orthorhombic Ag2Rb2SiTe4 in Ibam by r²SCAN, of the electrons alone, at long wavelengths → refractive index n 2.483, n_max − n_min 0.305
tetragonal AlNaTe2 in I4/mcm by r²SCAN+rVV10 → mean atomic volume 28.7 Å³ per atom
cubic AuLuSn in F-43m by PBE → net magnetic moment μ 0.00 μ_B/atom
hexagonal CrLa2NiO6 in P63/mmc by r²SCAN+rVV10 → maximum on-site magnetic moment 2.13 μB, magnetic polarization J 0.38 T, magnitude of the spin polarisation P at the Fermi energy 100 %, min(E_non-FM) − EFM 33.7 meV per magnetic atom
Ca2AuP2 in P4/mbm by r²SCAN → mean atomic volume 20.7 Å³ per atom
orthorhombic CuMgO4V in Cmcm by r²SCAN → mean atomic volume 11.0 Å³ per atom
tetragonal Se4Sn2Th in I-42d by HSE06 → computed lowest direct bandgap 1.57 eV
EuIrSi2 in Cmcm by r²SCAN+U → ΔE(2+ → 3+) 0.24 eV per ion, volume contraction on going from the divalent to the trivalent state 4.5 %
monoclinic Li2NiO4V in Cm by r²SCAN linear response, Monte Carlo → AFM transition temperature T_N from linear-response Jij 178 K
SrCaCr2O4 in P4/mmm by r²SCAN+rVV10 → mean atomic volume 12.6 Å³ per atom
monoclinic BLaMoO6 in P21 by r²SCAN+rVV10 → formation energy from the elements -2.86 eV per atom
tetragonal lead tungsten oxide by r²SCAN → shear modulus 26 GPa, Young modulus 71 GPa
EuTi2As2 in I4/mmm by PBE → maximum on-site magnetic moment 6.75 μB, magnetic polarization J 0.00 T, magnitude of the spin polarisation P at the Fermi energy 0.0 %, min(E_non-FM) − EFM -3 meV per magnetic atom
hexagonal ordered In0.5Al0.5F2 in P6222 by PBE → net magnetic moment μ 0.00 μ_B/atom
tetragonal Bi2Pb5Pd in I4/m by r²SCAN → D_calc 10.85 g/cc, ΔE vs. competing phases 44 meV per atom, cohesive energy 2.89 eV per atom, DOS at the Fermi level 0.45 per eV per atom
rhombohedral Co7Fe2Y3 in R-3m by r²SCAN → net magnetic moment μ 1.18 μ_B/atom
BaMnFeAs2 in I-4m2 by r²SCAN → D_calc 5.90 g/cc, ΔE vs. competing phases 51 meV per atom, cohesive energy 3.92 eV per atom, DOS at the Fermi level 0.43 per eV per atom
monoclinic Ba2Bi2O2Se3 in C2/m by G0W0 from r²SCAN (with r²SCAN's spin-orbit coupling added) → computed spin-orbit-corrected G0W0 minimum direct gap 1.76 eV, computed minimum direct gap minus fundamental gap from G0W0 with spin-orbit coupling 0.00 eV
RbAg2PS4 in I-42m by an optimally tuned hybrid with spin-orbit coupling → computed bandgap energy 2.98 eV
tetragonal Ac3Fe4LaO12 in P42/nmc by r²SCAN+U → maximum on-site magnetic moment 3.91 μB, magnetic polarization J 0.00 T, min(E_non-FM) − EFM -262.7 meV per magnetic atom
rhombohedral Cl3LiMn in R-3 by r²SCAN+U → net magnetic moment μ 0.00 μ_B/atom
double perovskite O6RuSr2Yb by r²SCAN → mean atomic volume 13.4 Å³ per atom
ScAlN2 in P3m1 by r²SCAN+rVV10 → formation energy from the elements -1.75 eV per atom
cubic perovskite BaMoO3 in Pm-3m by r²SCAN → formation energy from the elements -2.64 eV per atom [experiment: formation enthalpy = -1228 kJ/mol (cubic perovskite, powder, 298.15 K, oxygen bomb calorimetry)]